Simulation summary

crystal & space group & system & observed & method & remark & result \\
\hline
CoCu$_3$Nb$_4$Ti$_4$W$_4$ & P-43m, #215 & - & - & DFT-HSE06 & - & volume 15.5 Å³ per atom \\
Pd6AgAl2 & Fmmm & on the lattice of Pd6CuAl2 & - & DFT-r2SCAN & - & θ$_D$^el 329.4 K \\
Ge$_3$Hf$_2$Si & C2, #5 & - & - & DFT-PBEsol & - & electronic DOS in a window of about ±0.2 eV centered on the Fermi energy 0.315 states/eV per atom \\
MgSe$_3$Zn$_2$ & P-3m1, #164 & - & - & vdW-DF-cx & - & electronic DOS in a window of about ±0.4 eV centered on the Fermi energy 0.251 states/eV per atom \\
Ag$_2$Al$_3$Zn$_3$ & R32, #155 & - & - & PET-OMat-S (machine-learned potential) & - & lowest zone-center optical phonon frequency (negative if imaginary) 61.05 cm-1 \\
Ag$_4$HfSc$_3$ & I4/mmm, #139 & I4/mmm order with 50% unlike pairs & - & AM05 & - & electronic DOS in a window of about ±0.4 eV centered on the Fermi energy 1.118 states/eV per atom \\
Y3InS6 & Cmc21 & -2.25% uniaxial strain along [100] & - & LAK & - & harmonic mean of the directional hole effective masses 0.659 m_0 \\
Ca$_2$Cu$_2$LaScSe$_6$ & Pm, #6 & - & - & SevenNet-l3i5 (machine-learned potential) & - & volume 24.4 Å³ per atom \\
Nb$_2$Ta$_5$W & Imm2, #44 & - & - & MACE-MPA-0 (machine-learned potential) & - & volume 18.0 Å³ per atom \\
Hf7Ni6 & R-3m & - & - & DFT-r2SCAN & - & crystallographic density D$_x$ 12.82 g/cm^3; ⟨d$_{NN}$⟩ 2.637 Å; cell length a 5.108 Å; cell parameter along the c axis 27.55 Å; mean first-shell distance at the Hf site 2.960 Å \\
beta-Zn2V2O7 & C2/m & -4.5% biaxial strain in the (001) plane & - & LDA (VWN) & - & electron effective mass 1.20 m_0 \\
AuGa$_4$InSe$_8$ & P-42m, #111 & - & - & TASK & - & calculated band-gap energy 1.10 eV \\
rhombohedral BiFeO3 & R3c & +2% biaxial strain in the (11-20) plane & BiFeO3 (perovskite): saturation moment per atom 0.01 μB (in a saturating field, 5 K, weak ferromagnetism of canted antiferromagnet, epitaxial film, SQUID magnetometry) & DFT-PBEsol & - & magnetic moment 0.00 μB/atom \\
Co$_6$Hf$_4$InMg$_3$ & Pm, #6 & - & - & DFT (LDA) & doubtful: the average over energy may be far from the value at the Fermi level itself, and can even change the other way & electronic DOS in a window of about ±0.4 eV centered on the Fermi energy 0.821 states/eV per atom \\
AsGeS$_3$ & C2/m, #12 & - & - & rev-vdW-DF2 & - & harmonic mean of the directional hole effective masses 1.163 m_0; median optical excitation energy 3.718 eV \\
C$_4$H$_{10}$NO$_5$Re & Pca2$_1$, #29 & at 0.5 GPa & C4H10NO5Re (Pca21): a = 12.44, b = 5.748, c = 11.042 Å (100 K, diffraction, on the paper's own axes) & r²SCAN+D3(BJ) & - & cell length a 12.22 Å; b lattice parameter 5.602 Å; cell parameter along the c axis 10.91 Å; crystallographic density D$_x$ 3.006 g/cm^3; ⟨d$_{NN}$⟩ 1.248 Å; min. H–1NN distance 1.030 Å \\